GGA-PBE run on ordered Sr₀.₅Ca₀.₅CuO₂ (space group I4/mmm, tetragonal), Au-on-Cu substitution (Au_{Cu}), 25% Au doping finished: cell parameter a = 5.658 Å, lattice constant c = 6.708 Å, change in cell volume per atom = 3.854 %
r2SCAN meta-GGA run on MnS (space group R3̄m, rhombohedral), Ga-on-Mn substitution (Ga_{Mn}), on 1 of 14 sublattice sites finished: cell parameter a = 3.652 Å, lattice constant c = 8.959 Å, average distance from the dopant site to its 6 nearest neighbors = 2.600 Å, change in cell volume per atom = 0.176 %
r²SCAN+rVV10 run on epsilon-MoO₃, F-on-O substitution (F_{O}) (site 2 of 3), 16.7% F doping finished: cell parameter a = 3.703 Å, lattice parameter b = 3.871 Å, average distance from the dopant site to its 2 nearest neighbors = 1.995 Å, change in cell volume per atom = -0.047 %
GGA-PBEsol run on GaAl₂Sb₃ (space group P3m1, trigonal) finished: cell parameter a = 4.345 Å, lattice constant c = 10.63 Å
PBE+D3(BJ) run on 2H-MoS2 (space group P63/mmc), Cl substituting for S, under +1.5% of biaxial strain in the (0001) plane, 1 in 16 finished: cell parameter a = 3.195 Å, lattice constant c = 12.02 Å, average distance from the dopant site to its 3 nearest neighbors = 2.521 Å, change in cell volume per atom = 0.056 %
GGA-PBEsol run on ZrNbCN (space group P4/mmm, tetragonal), B-on-C substitution (B_{C}), +3.6% biaxial strain in the (001) plane (indexed on the ordered cell), 1 in 8 finished: cell parameter a = 3.290 Å, lattice constant c = 4.480 Å, average distance from the dopant site to its 6 nearest neighbors = 2.311 Å, change in cell volume per atom = 0.202 %
GGA-PBE run on Sc₂CaSnO₆ (space group R3, rhombohedral), Zr-on-Sc substitution (Zr_{Sc}) (site 1 of 2), on 1 of 8 sublattice sites finished: cell parameter a = 5.537 Å, lattice constant c = 14.65 Å, average distance from the dopant site to its 6 nearest neighbors = 2.134 Å, change in cell volume per atom = 1.172 %
GGA-PBEsol run on FeSi-type RuSi (space group P2₁3, cubic), P-on-Si substitution (P_{Si}), on 1 of 16 sublattice sites finished: cell parameter a = 4.690 Å, average distance from the dopant site to its 13 nearest neighbors = 2.707 Å, change in cell volume per atom = 0.141 %
DFT-LDA run on NbAlN2 (space group P-3m1) finished: cell parameter a = 2.890 Å, lattice constant c = 10.34 Å, crystal density = 6.567 g/cc, average nearest-neighbor distance = 2.079 Å, shortest interatomic contact = 2.027 Å
r²SCAN+D3(BJ) run on beta-PbO (space group Pbcm, orthorhombic) finished: cell parameter a = 5.938 Å, lattice parameter b = 5.530 Å, lattice constant c = 4.722 Å, crystal density = 9.562 g/cc, average nearest-neighbor distance = 2.233 Å, mean interlayer distance = 5.938 Å [observed: a = 5.489, b = 5.891, c = 4.775 Å (diffraction, on the paper's own axes), density = 9.71 g/cm³ (orthorhombic)]
GGA-PBE run on ordered In₀.₅Ga₀.₅AlO₃ (space group Cm, monoclinic) finished: cell parameter a = 12.63 Å, lattice parameter b = 3.111 Å, lattice constant c = 5.890 Å, crystal density = 4.912 g/cc, average nearest-neighbor distance = 1.840 Å, lattice parameter β (conventional cell) = 102.4 degrees
GGA-PBE run on ordered In₀.₅Al₀.₅P₀.₇₅As₀.₂₅ (space group Amm2, orthorhombic) finished: cell parameter a = 4.089 Å, lattice parameter b = 8.151 Å, lattice constant c = 11.58 Å, crystal density = 3.885 g/cc, average nearest-neighbor distance = 2.456 Å, average distance from In to its 4 nearest neighbors = 2.581 Å
rev-vdW-DF2 run on Pb2SnO3 (space group P21/m) finished: cell parameter a = 4.996 Å, lattice parameter b = 3.973 Å, lattice constant c = 11.88 Å, crystal density = 8.183 g/cc, average nearest-neighbor distance = 2.265 Å, lattice parameter β (conventional cell) = 90.69 degrees
GGA-PBE run on Ti2C (space group R-3m) finished: cell parameter a = 3.084 Å, lattice constant c = 14.47 Å, crystal density = 4.501 g/cc, average nearest-neighbor distance = 2.114 Å, shortest interatomic contact = 2.114 Å
GGA-PBEsol run on BiSb3Se2Te4, Ge substituting for Sb (site 2 of 3) in a sheet, 1 in 6 finished: cell parameter a = 4.145 Å, lattice parameter b = 7.185 Å, thickness excluding van der Waals radii = 7.130 Å, average distance from the dopant site to its 6 nearest neighbors = 2.882 Å, per-atom area change ΔA/A_0 = -1.794 %
GGA-PBEsol run on β-Sn-type InSb, Hg-on-In substitution (Hg_{In}), 12.5% Hg doping, -1% biaxial strain in the (001) plane finished: cell parameter a = 5.750 Å, lattice constant c = 3.182 Å, average distance from the dopant site to its 6 nearest neighbors = 3.015 Å, change in cell volume per atom = -0.294 %